We ran PBEsol on trigonal AlNaTe₂ (#164) and found that its calculated min. direct gap is 1.189 eV. We ran rVV10 on monoclinic C₂₈H₂₀N₂O₄ (#15) and found that its calculated min. direct gap is 1.216 eV. When monoclinic ordered IrSnSe₀.₅S₀.₅ (#7) (under biaxial strain of +1.2% in the (010) plane) is calculated with PBEsol, the calculated min. direct gap is 0.755 eV. When Sc4AlSiNO8 (P21/c) (on the lattice of Y4AlSiNO8) is calculated with HSE06, the calculated min. direct gap is 5.112 eV. When α-cristobalite SiO₂ is calculated with rSCAN, the calculated min. direct gap is 6.330 eV. When SiO2 (P42/mnm) is measured, the optical gap is 8.75 eV (single crystal, 290 K, optical absorption threshold). We ran HSE06@PBE on CdZnTe2 (P3m1) and found that its calculated min. direct gap is 1.573 eV. We ran MVS on monoclinic SrGe₅Te₆ (#12) (at the lattice parameters of SrSn₅Te₆) and found that its calculated min. direct gap is 1.239 eV. We ran HSE06 on orthorhombic Bi₂MgBa₂ (#36) ([010] axis strained uniaxially by -0.8%) and found that its calculated min. direct gap is 0.935 eV. We ran LDA on hexagonal ScNaAsH (#186) (at the lattice parameters of NaAlAsH) and found that its calculated min. direct gap is 1.562 eV. We ran HSE06 on Ca3ScNSb2 (Immm) and found that its calculated min. direct gap is 0.823 eV. We ran PBEsol on cubic ordered Ba₀.₅Sr₀.₅Zr₀.₅Ti₀.₅O₃ (#216) ([001] axis strained uniaxially by +3%) and found that its calculated min. direct gap is 2.287 eV. When In5Ga3Se7S (P3m1) (at 2 GPa) is calculated with rev-vdW-DF2, the calculated min. direct gap is 0.362 eV. We ran PBEsol0 on triclinic InAlFe₃Si₃ (#2) (+2% biaxial (001) strain at constant perpendicular cell length) (remark: doubtful) and found that its calculated min. direct gap is 1.623 eV. When monoclinic ordered InP₀.₆As₀.₄ (#5) is calculated with HSE06, the calculated min. direct gap is 0.982 eV. Measurements on InP0.6As0.4 (alloy, F-43m) find a band gap of 0.93 eV (film, 4 K, photoluminescence). When monoclinic FePS (#14) is calculated with B3PW91, the calculated min. direct gap is 2.004 eV. We ran DSH on trigonal CdCuNaS₂ (#156) (external pressure of 6 GPa) and found that its calculated min. direct gap is 2.220 eV. When monoclinic TlRbP (#12) is calculated with MN12-SX, the calculated min. direct gap is 0.332 eV. When PtI2Br (C2/c) (-2% biaxial strain in the (001) plane) is calculated with r2SCAN0, the calculated min. direct gap is 1.830 eV. We ran HSE06+D3 on C2N2S3 (Pnma) and found that its calculated min. direct gap is 3.998 eV. We ran HSE06 on Ba2MgAs2 (Cmc21) and found that its calculated min. direct gap is 1.532 eV. We ran HSE06 on rhombohedral Al₃GaBP₅ (#160) (under biaxial strain of +1% in the (101̄0) plane) and found that its calculated min. direct gap is 1.792 eV. We ran GW (G0W0@HSE06) on triclinic ordered In₀.₅Ga₀.₅BAs₂ (#1) (+1.5% biaxial (001) strain at constant perpendicular cell length) and found that its calculated min. direct gap is 0.706 eV. When RbIBr2 (R-3m) (+2.4% uniaxial strain along [0001], other dimensions held) is calculated with PBEsol, the calculated min. direct gap is 2.124 eV. When tetragonal CHN (external pressure of 0.5 GPa) is calculated with HSE06+D3, the calculated min. direct gap is 8.660 eV.